{"formula": "ordered W0.5Mo0.5", "sg": "R-3m, rhombohedral", "case": "under 6 GPa", "xc": "PBEsol", "volume [Å3/atom]": 15.6}
{"formula": "ZnSiN2", "sg": "P-6m2, hexagonal", "xc": "PET-OMAD-S (machine-learned potential)", "remark": "doubtful: it includes the strain energy of another functional's geometry", "formation enthalpy [eV atom⁻¹]": 0.30}
{"formula": "CSnO4", "sg": "C2", "xc": "optB88-vdW", "volume [Å3/atom]": 10.9}
{"formula": "cotunnite PbF2", "xc": "PBE", "remark": "without LO-TO splitting", "highest phonon wavenumber at q = 0 (without LO–TO splitting) [cm^-1]": 337, "experiment": "PbF2 (Fm-3m): highest zone-centre phonon 257 cm⁻¹ (300 K, Raman scattering)"}
{"formula": "CaCdBiF", "sg": "P4/nmm, tetragonal", "xc": "BLYP", "remark": "doubtful: it includes the strain energy of another functional's geometry", "formation enthalpy [eV atom⁻¹]": -1.61}
{"formula": "nantokite (CuCl)", "xc": "SevenNet-0 (machine-learned potential)", "volume [Å3/atom]": 19.8, "experiment": "volume 19.90 Å³/atom (diffraction)"}
{"formula": "Ag2GaAlS4", "sg": "I-4, tetragonal", "case": "(001) in-plane biaxial strain of +0.8%", "xc": "WC", "energy relative to the unstrained structure [meV atom⁻¹]": 0.542, "average in-plane stress (σxx + σyy)/2 (tensile > 0) [GPa]": 0.497}
{"formula": "orthorhombic NiGe", "sg": "Pnma", "case": "+1.6% biaxial strain in the (010) plane", "xc": "PBE", "lattice parameter a [angstrom]": 5.488, "b-axis lattice constant [angstrom]": 3.405, "lattice parameter c [angstrom]": 5.943, "mass per unit volume [g/cm³]": 7.853, "average nearest-neighbor distance ⟨dNN⟩ [angstrom]": 2.365, "minimum distance from Ni to its nearest neighbors [angstrom]": 2.365, "experiment": "NiGe (Pnma): a = 5.381, b = 3.428, c = 5.811 Å (diffraction, on the paper's own axes)"}
{"formula": "ordered Sn0.25Si0.75O2", "sg": "P3, trigonal", "case": "(0001) in-plane biaxial strain of +1.5%", "xc": "HSE06@PBE", "computed energy gap [eV]": 5.29}
{"formula": "GaBiO4", "sg": "P3121, trigonal", "xc": "PBE", "mass per unit volume [g/cm³]": 5.603, "average nearest-neighbor distance ⟨dNN⟩ [angstrom]": 1.892, "lattice parameter a [angstrom]": 5.297, "lattice parameter c [angstrom]": 12.54, "average of the 4 shortest interatomic distances from the Bi site [angstrom]": 2.032}
{"formula": "WSSe", "sg": "P3m1, trigonal", "xc": "SevenNet-0+D3(BJ) (machine-learned potential)", "volume [Å3/atom]": 18.7}
{"formula": "GaB2P3", "sg": "Cmc21, orthorhombic", "case": "(100) in-plane biaxial strain of -1.2%", "xc": "PBE", "energy relative to the unstrained structure [meV atom⁻¹]": 4.356, "average in-plane stress (σxx + σyy)/2 (tensile > 0) [GPa]": -4.035}
{"formula": "MnZnS2", "sg": "Cm", "case": "+1.5% biaxial strain in the (001) plane", "xc": "LAK", "magnetic moment per atom [μ_B/atom]": 0.00}
{"formula": "PbCl2", "sg": "Fm-3m, cubic", "case": "ε_[110] = -1.5%, uniaxial", "xc": "PBEsol", "volume [Å3/atom]": 27.6, "experiment": "unstrained PbCl2 (Pnma): volume 25.91 Å³/atom (diffraction)"}
{"formula": "ordered Ga0.2Al0.8P", "sg": "R3m, rhombohedral", "xc": "PBEsol", "remark": "without LO-TO splitting", "highest phonon wavenumber at q = 0 (without LO–TO splitting) [cm^-1]": 470}
{"formula": "Ga4SiO8", "sg": "C2/m", "case": "at 1.5 GPa", "xc": "r²SCAN", "lattice parameter a [angstrom]": 12.26, "b-axis lattice constant [angstrom]": 2.946, "lattice parameter c [angstrom]": 9.312, "mass per unit volume [g/cm³]": 5.323, "average nearest-neighbor distance ⟨dNN⟩ [angstrom]": 1.820, "d_avg (Ga site to first-shell neighbours) [angstrom]": 1.924}
{"formula": "SnGeSi2O8", "sg": "Pm, monoclinic", "case": "(010) in-plane biaxial strain of +1%", "xc": "PBE", "volume [Å3/atom]": 9.7}
{"formula": "TiC", "sg": "P63/mmc, hexagonal", "xc": "PBEsol", "volume [Å3/atom]": 11.8, "experiment": "TiC (Fm-3m): volume 10.13 Å³/atom (diffraction)"}
{"formula": "Ti2FeSeS2", "sg": "C2, monoclinic", "xc": "PBEsol", "magnetic moment per atom [μ_B/atom]": 0.00}
{"formula": "zinc-blende AlAs", "xc": "LDA+SOC", "remark": "doubtful: it includes the strain energy of another functional's geometry", "energy difference ΔE with respect to the wurtzite phase [meV atom⁻¹]": -5.21}
{"formula": "HfWO5", "sg": "Pm, monoclinic", "xc": "PBEsol", "formation enthalpy [eV atom⁻¹]": -2.67}
{"formula": "ordered Ge0.125Si0.875C", "sg": "R3m, rhombohedral", "xc": "PBE", "volume [Å3/atom]": 10.7}
{"formula": "RuCo3Si8", "sg": "C2/m", "xc": "PET-OMat-S (machine-learned potential)", "volume [Å3/atom]": 13.6}
{"formula": "PbGe3", "sg": "P-6m2", "xc": "RPBE", "volume [Å3/atom]": 29.6}
{"formula": "Ba2AlSbO6", "sg": "P4/mmm, tetragonal", "xc": "SevenNet-l3i5 (machine-learned potential)", "remark": "without LO-TO splitting", "highest phonon wavenumber at q = 0 (without LO–TO splitting) [cm^-1]": 628}
{"formula": "CdMnTe2", "sg": "I-42d, tetragonal", "case": "under 1.5 GPa", "xc": "PBE", "remark": "doubtful: it includes the strain energy of another functional's geometry", "ΔH relative to P3m1 [meV atom⁻¹]": -12.41}
{"formula": "PtAu", "sg": "P-6m2, hexagonal", "case": "ε_[0001] = -0.5%, uniaxial", "xc": "PBEsol", "volume [Å3/atom]": 16.0}
{"formula": "anatase TiO2", "sg": "I41/amd, tetragonal", "xc": "mBJ", "CBM effective mass [mₑ]": 0.84, "experiment": "electron mass 1 m_e (anatase, smallest effective mass, slightly oxygen-deficient)"}
{"formula": "Mg2CdZnTe4", "sg": "Cm", "xc": "PBE", "formation enthalpy [eV atom⁻¹]": -0.66}
{"formula": "LiCuGa2S4", "sg": "Fmm2, orthorhombic", "xc": "PBEsol", "ΔE relative to the I-4 configuration [meV atom⁻¹]": 12.26}
{"formula": "ordered W0.25Mo0.75O3", "sg": "Pm, monoclinic", "case": "ε_[100] = -1.5%, uniaxial", "xc": "vdW-DF-cx", "directionally averaged hole effective mass (harmonic mean) [mₑ]": 1.696}
{"formula": "Zr", "sg": "Fm-3m", "xc": "r²SCAN", "N(E) within ~0.2 eV of EF [states/eV per atom]": 1.409, "mean Fermi velocity ⟨vF⟩ [10⁵ m/s]": 4.993, "structural energy difference ΔE relative to the bcc phase [meV atom⁻¹]": -61.85}